Calculated properties

At the PET-MAD-S 1.6 (machine-learned potential) level, LaGaAsBi (C222_1) shows a wavenumber of the lowest-lying optical phonon at the Brillouin zone centre (negative if imaginary) of 37.13 1/cm.
At the DFT (r2SCAN) level, NiAu5In2 (Pmm2) shows a volume per atom of 17.5 A^3/atom.
According to DFT (PBEsol), Ba2Ca2ZnCu (Amm2) has a volume per atom of 35.3 A^3/atom.
According to hybrid DFT (HSE06), TiCoPtZn (F-43m) (keeping the TiCoNiZn lattice) has a C44 of 183.5 GPa, a largest local spin magnetic moment μ_spin of 1.555 μ_B, a polycrystalline Poisson's ratio ν (Hill average) of 0.342, a polycrystalline longitudinal sound velocity of 6.110 km s⁻¹, a transverse acoustic velocity vT in polycrystalline form of 2.998 km s⁻¹ and an elastic Debye temperature θD of 436.7 K.
According to rVV10, COTe (R3m) ([11-20] axis strained by +2%, remaining dimensions unchanged) has a theoretical minimum direct band gap of 2.715 eV.
According to PET-OMat-S (machine-learned potential), Ta3Ni5 (Cmmm) has a wavenumber of the lowest-lying optical phonon at the Brillouin zone centre (negative if imaginary) of 96.73 1/cm.
At the EAM (force field) level, TaPd2Ni (I4/mmm) (remark: doubtful: it relaxed to a cell whose proportions differ from the given one's by over 8%) shows a bulk modulus K of 212 GPa.
According to DFT (PBEsol), TiCoPtAl (F-43m) (-2.4% uniaxial strain along [001]) has a volume per atom of 13.6 A^3/atom.
According to DFT (r2SCAN), AuSnP (C2) has a formation energy per atom of -0.12 eV atom⁻¹.
At the PET-MAD-S 1.6 (machine-learned potential) level, Ga5N2As2Sb (Cm) shows a formation energy per atom of -0.17 eV atom⁻¹.
According to DFT (r2SCAN), Sr3Ni2O5 (Cmmm) has a net spin moment of 0.01 μB/atom.
According to OFR2, Ba2Cu2PAs (P-6m2) has a R at 589 nm of 41.82 %, a n at 589 nm of 3.473, an imaginary refractive index (589 nm) of 1.967, a n at 193 nm of 1.422 and an imaginary refractive index (193 nm) of 1.685.
According to r²SCAN+D3(BJ), ScSeCl (Pmmn) has a volume per atom of 24.6 A^3/atom.
According to EAM (force field), Pt4NiCu3 (P4/mmm) (-1.5% uniaxial strain along [100]) has an E_strain of 0.794 meV per atom and a tension-positive uniaxial stress of -1.279 GPa.
According to hybrid DFT (HSE06), GaAl3SbAs3 (P3m1) (+2.4% biaxial strain in the (0001) plane) has a theoretical VBM–CBM gap of 0.53 eV.
According to DFT (r2SCAN), RbSbV2O6 (I-42m) (at a pressure of 6 GPa) has a ΔV/V0 of -2.899 %.
At the DFT (PBEsol) level, La2V2C3 (C2/m) shows a formation energy per atom of -0.33 eV atom⁻¹.
At the PET-OMat-S (machine-learned potential) level, Cr3FeCo4 (I4/mmm) (biaxial ε∥ = -1.5%, (001) plane) shows a volume per atom of 10.7 A^3/atom.
At the MACE-MPA-0 (machine-learned potential) level, Co2PtCu2Al3 (Pmm2) (remark: without LO-TO splitting) shows a highest phonon wavenumber at q = 0 (without LO–TO splitting) of 350 1/cm.
According to HSE06+D3, C4H3N3 (Pc) (remark: doubtful: two programs disagree under rVV10) has a lattice constant b of 3.809 Å. As measured, it has a = 5.723, b = 3.696, c = 10.244 Å (158 K, on the paper's own axes).
At the PBEsol+SOC level, EuCu4Sn2 (I4/mcm) shows a net spin moment of 0.98 μB/atom.
At the hybrid DFT (HSE06) level, Fe3Cu5 (P2/m) (at a pressure of 8 GPa) (remark: doubtful: the run may have ended in a false, metastable or unconverged electronic or spin state) shows an electronic density of states near the Fermi level (within about 0.4 eV) of 0.315 states/eV per atom and a largest local spin magnetic moment μ_spin of 3.300 μ_B.
At the r²SCANh level, Ca4BiTe2Br (Cccm) shows a theoretical VBM–CBM gap of 1.22 eV.
According to r²SCAN+D3(BJ), Xe (Fm-3m) (at a pressure of 4 GPa) has a hole eff. mass (directional harmonic avg.) of 0.817 m₀, a G_VRH of 10.37 GPa, a polycrystalline Young's modulus (Hill) of 27.11 GPa, a C11 of 31.09 GPa and a C12 of 19.67 GPa.